Computed values

With HSE06, we obtain for ordered In₀.₂Ga₀.₈N (I4̄, tetragonal) a magnetic moment of 0.00 μB per atom.
With r2SCAN, we obtain for Na₇C₈S₃ (Pmm2, orthorhombic) a ρ of 1.89 g/cc, an E_hull (compound itself excluded from the hull) of 56 meV per atom, an atomisation energy per atom of 4.88 eV atom⁻¹ and a total density of states (TDOS) at E_F of 0.14 per eV per atom.
With r²SCAN+U, we obtain for the Hg₃WO₄(010) surface (C2/c, monoclinic) an ionisation energy of 5.98 eV.
Calculations on Cs₄NiPdSbP₃ (P2₁/m, monoclinic) with r2SCAN yield a B_0 of 19 GPa.
Calculations on SrSn₂Sb₂ (R3̄m, rhombohedral) with HSE06 with spin-orbit coupling yield a HSE06 band gap including spin–orbit coupling of 0.00 eV, an E_inv (HSE06, negative for inverted bands) of -0.09 eV and a topological energy gap from the HSE06 hybrid functional of 0.00 eV.
With r²SCAN+rVV10, we obtain for Cs2Ag2Cu2TaVTe8 (P1) a κ_L along a at 300 K (BTE, r2SCAN) of 0.27 W/mK, a κ_ph(300 K) parallel to b from the Peierls–Boltzmann equation at the r²SCAN level of 0.47 W/mK, a κ_L along c at 300 K (r2SCAN-BTE) of 0.43 W/mK, a MFP below which phonons contribute 50% of κ_lat at 300 K (r²SCAN, BTE) of 11.5 nm, a κ_L (avg., isotopically pure, 300 K, r2SCAN-BTE) of 0.38 W/mK and a fractional four-phonon contribution to the inverse lifetime of heat-carrying phonons at 300 K from Boltzmann transport theory at the r2SCAN level of 17.0 %.
Calculations on TiCo₄In₁₁ (P2/m, monoclinic) with r2SCAN yield a shear modulus G of 45 GPa and an elastic modulus of 115 GPa.
With HSE06, we obtain for CsCuPTe₂Se (P2₁/c, monoclinic) a computed electronic band gap of 1.58 eV.
With r²SCAN+rVV10, we obtain for Hg3Mo8Se16 (R-3m) a shear modulus G of 23 GPa and an elastic modulus of 59 GPa.
Calculations on SrLa₂C₆ (P2₁/c, monoclinic) (temperature: 900, bands: hse06, carriers: electrons, doping: 19) with phonons at Γ and the response to a field (r²SCAN) yield an AMSET input static dielectric constant ε_0 of 22.6 and an effective polar phonon frequency in energy units of 41 meV.
Calculations on pyrite-type stannic oxide with PBEsol, with the gap widened to HSE06's yield a high-frequency dielectric constant with the band gap corrected to the HSE06 value of 4.7 and a static dielectric constant ε_0 with a scissor correction to the HSE06 gap of 24.8.
Calculations on the (130) surface of LaTiO2N (I212121) with r2SCAN yield a surface energy of 1.34 J/m².
Calculations on the CuGaGeSiAs₂P₂(111̄) surface (P1, triclinic) with r2SCAN (remark: may be polar) yield a surface energy of 0.89 J/m².
With r2SCAN, we obtain for the (010) surface of MgCd2ZnSb4 (P21) a surface energy of 0.41 J/m².
With r²SCANh, of the electrons alone, at long wavelengths, we obtain for Ti₃GeO₈ (Cmmm, orthorhombic) a double refraction of 0.205 and a refractive index n of 2.393.
With r2SCAN, we obtain for GdMnFeO5 (Pbam) an average volume per atom of 11.2 Å3/atom.
With r2SCAN, we obtain for Hf₂Ir₄InSn (P4/mmm, tetragonal) a ρ of 16.53 g/cc, an E_hull (compound itself excluded from the hull) of 126 meV per atom, an atomisation energy per atom of 6.51 eV atom⁻¹ and a total density of states (TDOS) at E_F of 0.45 per eV per atom.
With HSE06, we obtain for Ni2In-type strontium fluoride a computed lowest direct bandgap of 8.40 eV.
With r2SCAN, we obtain for the C14 Ta₂Ni₃Si(112̄3) surface a surface energy of 2.83 J/m².
Calculations on ZnGaAl₂ (R3m, rhombohedral) with r²SCAN+rVV10 yield an average volume per atom of 15.8 Å3/atom.
With Boltzmann equation in r²SCAN, we obtain for ZrCuSiAs-type LaZnAsO (P4/nmm, tetragonal) (temperature: 300) a BTE-calculated mean phonon thermal conductivity κ_ph at 300 K using the r²SCAN functional of 5.95 W/mK, a r2SCAN phonon thermal conductivity κ_ph in the direction of poorest heat conduction at 300 K of 3.06 W/mK, a lattice thermal conductivity anisotropy κ_max/κ_min at 300 K (r2SCAN) of 2.4, a mean phonon Γ/ω (r2SCAN, 300 K) of 2.0 % and an off-diagonal fraction κ_OD/κ_L at 300 K (BTE, r2SCAN) of 2.38 %.
With r²SCAN+D4, we obtain for the ZrTe₂Se(103̄) surface (P2₁/m, monoclinic) a surface energy of 0.17 J/m².
Calculations on the (001) surface of WPt (Pmma) with r2SCAN yield a surface energy of 2.43 J/m².
Calculations on YAlSi (Cmcm, orthorhombic) with vdW-DF-cx yield an average volume per atom of 20.4 Å3/atom. In the lab, it shows a volume of 19.57 Å³/atom (diffraction).